* monoclinic W$_2$ReRh$_3$ (#13): the RPA on formation and cohesion (on r2SCAN's orbitals) energy of formation from the elements within the RPA -0.17 eV atom⁻¹, RPA cohesive energy 7.12 eV atom⁻¹
* CuAu-ordered GaAlAs$_2$: r2SCAN+rVV10 net magnetic moment μ 0.00 μB/atom
* monoclinic MoB$_2$O$_6$ (#10): DFT-r2SCAN density ρ 2.75 g/cm³, cohesive energy (E$_{coh}$) 6.16 eV atom⁻¹
* orthorhombic TaPd$_2$ (#71): DFT-r2SCAN bulk modulus 225 GPa
* monoclinic Lu$_2$Mg$_3$O$_6$ (#12): PBE0 formation energy from the elements -3.07 eV atom⁻¹
* hexagonal HfTiC (#194), (10$\bar{1}$2) facet: DFT-PBEsol electron work function 3.73 eV
* rhombohedral Ca$_6$Cd$_2$As$_2$S$_5$ (#166): DFT-r2SCAN optical dielectric constant calculated with r2SCAN 6.05
* Al3V3O8 (R3m), neutral O vacancy, O-rich: DFT-r2SCAN formation enthalpy 6.00 eV
* orthorhombic ZnSiP$_2$ (#33): DFT-HSE06 calculated bandgap 2.22 eV [measured: ZnSiP2 (I-42d): band gap 2.13 eV (77 K, pseudodirect or indirect, weak, E perpendicular to c, possibly defect-related, absorption)]
* monoclinic Lu$_{17}$HfZr$_7$Al$_{15}$C$_{32}$ (#8), (001) facet: RPBE C adsorption energy (RPBE) 2.70 eV
* Sc17Ti4Ta4C21 (P-1): DFT-r2SCAN formation energy from the elements -0.72 eV atom⁻¹
* orthorhombic Al$_4$W$_5$ReN$_{12}$ (#38): DFT-r2SCAN atomic volume 9.7 A^3/atom
* orthorhombic Ni$_2$Pt (#63), (131) facet: DFT-r2SCAN energy of adsorption of H$_2$O (r²SCAN meta-GGA) -0.58 eV, energy of adsorption of NH$_3$ (r²SCAN meta-GGA) -0.97 eV, H$_2$O adsorption energy minus NH$_3$ adsorption energy with the r2SCAN meta-GGA functional 0.39 eV
* trigonal Cu$_2$SeS (#156): DFT-r2SCAN net magnetic moment μ 0.00 μB/atom
* tetragonal SrNi$_2$AlSi (#129): DFT-r2SCAN atomic volume 18.2 A^3/atom
* orthorhombic Nb$_8$Si$_{11}$As$_5$ (#25): DFT-r2SCAN formation energy from the elements -0.56 eV atom⁻¹
* monoclinic Y$_2$C$_2$Te (#12), (100) facet: DFT-r2SCAN electron work function 3.41 eV
* SbB3O6 (C2): HSEsol net magnetic moment μ 0.00 μB/atom
* TeO3 (R-3c): DFT-HSE06 calculated E$_g$ (direct) 3.02 eV, calculated band gap including spin-orbit coupling 3.01 eV [measured: band gap 3.25 eV (VF3-type rhombohedral (phase I, beta-TeO3), powder)]
* rhombohedral Sc$_2$W$_3$O$_{12}$ (#167): DFT-r2SCAN net magnetic moment μ 0.00 μB/atom
* NiFeTh3N5 (510) (#12): r2SCAN+rVV10 electron work function 3.43 eV
* orthorhombic PtAg$_2$ (#63), (110) facet: r2SCAN+rVV10 electron work function 4.41 eV
* Sc8As4S3 (C2/m), (001) surface: DFT-r2SCAN r²SCAN adsorption energy E$_{ads}$ of molecularly adsorbed H$_2$ -0.16 eV
* NaLi2Ba3Lu2YO9 (C2221): r2SCAN+rVV10 calculated bandgap 3.31 eV